DFT results

| compound | space group | functional | lattice constant a [Å] | lattice constant b [Å] | lattice constant c [Å] | density [g/cm³] | mean distance to the nearest neighbour [Å] | shortest distance between two atoms [Å] | observed |
|---|---|---|---|---|---|---|---|---|---|
| B19 PtTi | Pmma | r2SCAN | 4.604 | 2.758 | 4.855 | 13.09 | 2.740 | 2.740 | a = 4.55 Å (powder, X-ray diffraction, on the paper's own axes) |